First-principles data

CdSeTe$_4$Zn$_4$ (space group Imm2) by hybrid DFT (HSE06) => calculated E$_{gap}$ 1.90 eV
(010) Sc$_6$SeTe$_2$ surface (space group C2/m), 3.8 Å thick by DFT-PBEsol => calculated E$_{gap}$ 0.00 eV
(110) intermetallic MgPtPdAl surface (space group F-43m), 4.4 Å thick by HISS => calculated E$_{gap}$ 0.00 eV
copper mercury indium telluride CuHgInTe$_3$ (space group Cm), (010) face, 11.1 Å thick by DFT-PBEsol => calculated E$_{gap}$ 0.54 eV
(100) intermetallic VRh$_2$Ga surface (space group I4/mmm), 3.9 Å thick by DFT (r2SCAN) => calculated E$_{gap}$ 0.00 eV
zirconium selenide Zr$_3$Se, (110)-oriented slab, thickness ≈ 8 Å, Ti substituted for the outermost Zr by hybrid DFT (HSE06) => calculated E$_{gap}$ 0.00 eV
palladium silver fluoride PdAgF$_4$ (space group P2$_1$/c), (001) face, 8.4 Å thick by hybrid DFT (HSE06) (remark: doubtful: a missing or small moment may come from starting with too little spin, or none) => calculated E$_{gap}$ 0.00 eV
intermetallic ScMnNi$_3$Cu$_3$ (space group R3) by PBEsol+DMFT => calculated E$_{gap}$ 0.00 eV
(001) intermetallic W$_2$Mo$_{13}$ surface (space group P-1), 12.8 Å thick by hybrid DFT (HSE06) => calculated E$_{gap}$ 0.00 eV
AcBiLi$_2$RbSb (space group C2/m) by DFT (r2SCAN) => calculated E$_{gap}$ 1.03 eV
orthorhombic Cu2GaBSe2S2 (space group No. 40) by hybrid DFT (HSE06) => calculated E$_{gap}$ 0.56 eV
ordered Hf$_{0.5}$Zr$_{0.5}$Pt$_8$ (space group C2/m) by DFT-PBEsol => calculated E$_{gap}$ 0.00 eV
(100) intermetallic BaIrPdIn$_2$ surface (space group P4/nmm), 9.3 Å thick by hybrid DFT (HSE06) => calculated E$_{gap}$ 0.00 eV
HfS$_2$Se$_2$Zr (space group C2/m), nanosheet, N = 5 layers by HSE03 => calculated E$_{gap}$ 1.22 eV
(110) intermetallic CaLa$_2$Ni$_2$ surface (space group Cmmm), 12.1 Å thick by hybrid DFT (HSE06) => calculated E$_{gap}$ 0.00 eV
intermetallic CoNiCu$_2$ (space group R-3m) by TM => calculated E$_{gap}$ 0.00 eV
intermetallic CoAuSn$_4$, (10-10)-oriented slab, approx. thickness: 8 Å, orientation: {211} (parent cubic basis), substitution: Bi for outermost Sn by hybrid DFT (HSE06) => calculated E$_{gap}$ 0.00 eV
(10-10) intermetallic Ni$_2$AgIn$_2$ surface (space group P-3m1), 11.2 Å thick by HISS => calculated E$_{gap}$ 0.00 eV
SrCaAg (space group C2/m), (110) surface, 12.1 Å film by HISS => calculated E$_{gap}$ 0.00 eV
SnPtS2Se2 (space group Cm), sheet, 2 layers by DFT (LDA) => calculated E$_{gap}$ 0.51 eV
V2PdAgS4 (space group P-3m1) by DFT (r2SCAN) => calculated E$_{gap}$ 0.00 eV
(100) TlSe-type In$_{0.5}$Ga$_{0.5}$Te surface, 16.5 Å thick by HISS => calculated E$_{gap}$ 0.58 eV
Al$_2$Cu$_2$S$_2$SeTe (space group P1) by HSE12 => calculated E$_{gap}$ 2.65 eV
(110) ordered PbS$_{0.5}$Se$_{0.5}$ surface (space group I4$_1$/amd), 8.5 Å thick by HSEsol => calculated E$_{gap}$ 1.79 eV; vs experiment: bulk PbS0.5Se0.5 (alloy, Fm-3m): band gap = 0.33 eV (300 K)
Sb2SeTe2 (space group P-1), sheet, 2 layers by r2SCAN+D3(BJ) => calculated E$_{gap}$ 0.60 eV; vs experiment: bulk Sb2SeTe2 (alloy, R-3m): band gap = 0.42 eV (98 K, FTIR)
GeNi$_3$Si$_2$, (001)-oriented slab, thickness ≈ 8 Å, indexed as {101} in the underlying tetragonal cell, Pd substituted for the outermost Ni by hybrid DFT (HSE06) => calculated E$_{gap}$ 0.00 eV
chromium indium selenide CrInSe$_3$ (space group Cmc2$_1$) by hybrid DFT (HSE06) => calculated E$_{gap}$ 0.87 eV
YRhZn (space group P-62m) by DFT (LDA) => calculated E$_{gap}$ 0.00 eV
(101) intermetallic Sc$_3$Ru$_2$Au surface (space group P4/mmm), 12.3 Å thick by DFT (r2SCAN) => calculated E$_{gap}$ 0.00 eV
intermetallic CaCu$_9$Cd$_2$, (100)-oriented slab, thickness ≈ 8 Å, Zn substituted for the outermost Cd by hybrid DFT (HSE06) => calculated E$_{gap}$ 0.00 eV
Ag$_7$AlAuGeSb (space group Cm) by DFT (r2SCAN) => calculated E$_{gap}$ 0.00 eV
strontium tin lead sulfide Sr$_4$SnPbS$_6$ (space group C2) by hybrid DFT (HSE06) => calculated E$_{gap}$ 2.82 eV